DFT results

K4PdPtS4 [Cm] by r2SCAN+D3(BJ)-ATM+SOC (remark: doubtful) -> average electron effective mass 0.99 m0
Ti6N [P-31m, #162] by PET-OMat-S (machine-learned potential) -> bulk modulus 124 GPa
MgBePH [P3m1, #156] by DFT-PBEsol -> lowest optical-branch frequency at the BZ center (negative for an imaginary mode) 175.0 1/cm
zinc-blende aluminium phosphide [F-43m, #216], (111) in-plane biaxial strain of -3% by DFT-PBEsol -> E_strained − E_unstrained 22.39 meV atom⁻¹, average in-plane stress (σ_xx + σ_yy)/2 (tensile > 0) -6.039 GPa
Mg2Zn2Se3Te [Cm] by optPBE-vdW (remark: doubtful) -> harmonic mean of the directional hole effective masses 0.289 m0
Si3GeC6 [Cm, #8], (100) in-plane biaxial strain of -0.75% by DFT-HSE06 -> theoretical minimum direct energy gap 2.019 eV, E_strained − E_unstrained 1.856 meV atom⁻¹, average in-plane stress (σ_xx + σ_yy)/2 (tensile > 0) -4.027 GPa
ZnIn2SnN4 [I-4] by DFT-PBEsol -> V/N 14.4 Å^3/atom
RhPS [P213, #198] by DFT-PBEsol -> bulk modulus 185 GPa
4H-silicon carbide [P63mc, #186] by DFT-PBEsol -> V/N 10.4 Å^3/atom; vs measured: SiC (R3m): volume 10.36 Å³/atom (diffraction)
KRb3Sr4Bi4 [I4mm, #107], (001) in-plane biaxial strain of +3.6% by DFT-HSE06 -> strain along the (001) plane normal -3.430 %
InGa3Sb4 [Cm, #8] by DFT-PBEsol (remark: without LO-TO splitting) -> highest phonon wavenumber at q = 0 (without LO–TO splitting) 215 1/cm
Rb2Sc2F4Br3Cl [I4mm, #107] by DFT-r2SCAN -> calculated density 3.418 g/cm^3, mean NN distance 2.452 Å, lattice parameter a 5.747 Å, length of lattice vector c 18.00 Å, average nearest-neighbor distance for chlorine atoms 2.498 Å, average nearest-neighbor distance for bromine atoms 2.652 Å
Ga2Al5As5Sb2 [R3m, #160] by RS-DDH -> theoretical energy gap 0.86 eV
L12 PtNi3 [Pm-3m] by PBEsol+SOC -> D(E) averaged from about 0.4 eV below to about 0.4 eV above E_F 1.558 states/eV per atom, maximum local spin moment 0.652 μ_B, maximum absolute site-resolved orbital moment m_orb 0.103 μ_B
Os3As2 [P-3m1] by optB88-vdW (remark: without LO-TO splitting) -> highest phonon wavenumber at q = 0 (without LO–TO splitting) 261 1/cm
Sn3Se4Te2 [P-3m1, #164] by r2SCAN+D3(BJ) (remark: without LO-TO splitting) -> highest phonon wavenumber at q = 0 (without LO–TO splitting) 243 1/cm